crystal	symmetry	case	measured	method	result
Ge3Si7	R3m	+1.5% biaxial strain in the (0001) plane	-	DFT (LDA)	volume 21.2 Å³/atom
tetragonal NaPtPS4	No. 140	-	-	DFT (r2SCAN)	mean electron effective mass 0.56 m_e
cubic tricopper silicide (Cu3Si)	No. 221	keeping the Cu3Ge lattice	-	DFT (r2SCAN)	mean distance to the nearest neighbour 2.597 Å; mean distance from the Si site to its 12 nearest neighbours 2.597 Å
tetragonal Mg2ZnN2	No. 139	-	-	TM	volume 11.8 Å³/atom
Hf2NbAu	P4/mmm	-	-	DFT (PBEsol)	density of states within about 0.4 eV of the Fermi level 0.975 states/eV per atom; highest zone-centre vibration of the computed cell 188.4 cm⁻¹
orthorhombic MgCd2Zn2O5	No. 44	-	-	DFT (PBEsol)	density 5.710 g/cm³; mean distance to the nearest neighbour 2.039 Å; lattice constant a 3.343 Å; lattice constant b 3.349 Å; lattice constant c 23.90 Å; mean distance from the O site to its 4 nearest neighbours 2.060 Å
trigonal BeZn3SSe3	No. 156	-	-	DFT (r2SCAN)	calculated band gap 2.39 eV
tetragonal Zn2SnSiAs4	No. 121	+1.6% biaxial (001) strain at constant perpendicular cell length	-	hybrid DFT (HSE06)	lowest optical phonon at the zone centre (negative if imaginary) 74.13 cm⁻¹
rhombohedral bismuth(III) telluride	No. 166	-	volume 33.87 Å³/atom (diffraction)	GFN1-xTB (tight binding)	volume 30.2 Å³/atom
rhombohedral Ga3Al2P4Sb	No. 160	-	-	r²SCAN+rVV10	calculated band gap 0.30 eV
Ga2SnGeSe2	R3m	-	-	rVV10	formation energy -0.29 eV/atom
Zn2SiO4	I-42m	at 3 GPa	Zn2SiO4 (willemite, R-3) at ambient pressure: refractive index 1.691 (at 589 nm)	HSE06+BSE	refractive index at 589 nm with excitons 1.809